{"formula": "Sn7Si5", "sg": "P3m1", "case": "uniaxial strain ∥ [11-20]: +2.4%", "xc": "BLYP", "remark": "doubtful: the k-mesh, or the interpolation on it, may be too coarse", "DOS within ~0.4 eV of E_F [states/eV per atom]": 0.175}
{"formula": "Al3As2Sb", "sg": "P3m1", "case": "-1% biaxial strain in the (0001) plane", "xc": "PBE0@PBE", "computed energy gap [eV]": 1.80}
{"formula": "hübnerite (manganese tungsten oxide)", "xc": "DFT-PBEsol", "m_h* (harmonic average over directions) [m0]": 0.860, "largest local spin magnetic moment μ_spin [μB]": 4.229, "lab value": "ordered moment 4.5 μB (wolframite, monoclinic P2/c, for Mn, 9 K, neutron diffraction)"}
{"formula": "PbSnSSe", "sg": "Pm", "case": "-3% biaxial strain in the (001) plane", "xc": "rev-vdW-DF2", "computed energy gap [eV]": 0.24}
{"formula": "Co3PtNi4Si4", "sg": "Pm", "xc": "DFT-PBE", "ΔH_f [eV/atom]": -0.51}
{"formula": "TiTaNi3Al3", "sg": "R3m", "xc": "DFT-PBE", "DOS within ~0.2 eV of E_F [states/eV per atom]": 0.320}
{"formula": "InScO3", "sg": "P63/mmc", "case": "+0.75% biaxial strain in the (0001) plane", "xc": "rev-vdW-DF2", "remark": "doubtful", "m_h* (harmonic average over directions) [m0]": 0.676}
{"formula": "Ni2ZnGe", "sg": "Fm-3m", "case": "at 6 GPa", "xc": "DFT-PBEsol", "DOS within ~0.2 eV of E_F [states/eV per atom]": 0.445, "⟨v_F⟩ [10⁵ m/s]": 6.731}
{"formula": "BAlN2", "sg": "Cm", "xc": "DFT-PBE", "electron effective mass [m0]": 0.73}
{"formula": "IrPtGe2", "sg": "Pmc21", "xc": "DFT (LDA)", "remark": "doubtful: it includes the strain energy of another functional's geometry", "ΔH_f [eV/atom]": -0.45}
{"formula": "MnCoB2", "sg": "Pmn21", "xc": "PET-OMat-S (machine-learned potential)", "ΔH_f [eV/atom]": -0.42}
{"formula": "KBiHf2O6", "sg": "Pmm2", "xc": "MACE-MPA-0 (machine-learned potential)", "ΔH_f [eV/atom]": -2.85}
{"formula": "Pb2CuWO6", "sg": "I4/m", "case": "+3% uniaxial strain along [001]", "xc": "DFT-PBEsol", "magnetization M [μB/atom]": 0.07}
{"formula": "InGaScAlO6", "sg": "Cm", "case": "+1.5% uniaxial strain along [010]", "xc": "PET-OMat-S (machine-learned potential)", "mean atomic volume [A^3/atom]": 11.9}
{"formula": "SiGe2C", "sg": "P3m1", "xc": "DFT (LDA)", "DOS within ~0.2 eV of E_F [states/eV per atom]": 0.427, "⟨v_F⟩ [10⁵ m/s]": 7.249}
{"formula": "PbZnSSe", "sg": "P4/mmm", "case": "P = 4 GPa", "xc": "DFT (r2SCAN)", "mean atomic volume [A^3/atom]": 21.8}